Calculated properties

compound  symmetry  case  theory  result  measured
filled skutterudite Fe4LaP12  -  (001)-plane biaxial strain: +0.75%  MACE-MPA-0 (machine-learned potential)  cell volume per atom 14.3 A^3/atom  unstrained Fe4LaP12 (Im-3): volume = 14.13 Å³/atom (diffraction)
CuZnS2  P-4m2  -  r2SCAN  electronic DOS in a window of about ±0.2 eV centered on the Fermi energy 0.645 states/eV per atom; average vF 3.352 10⁵ m/s  -